Computed values

| formula | symmetry | case | method | result | expt. |
|---|---|---|---|---|---|
| hexagonal LuAuSn | P63mc, no. 186 | - | optB88-vdW | mean atomic volume 23 Å3/atom | LuAuSn (F-43m): volume 23.58 Å³/atom (diffraction) |
| In2IBr | C2/m | 2 + 2 superlattice | DFT (PBEsol) | K0 21 GPa | - |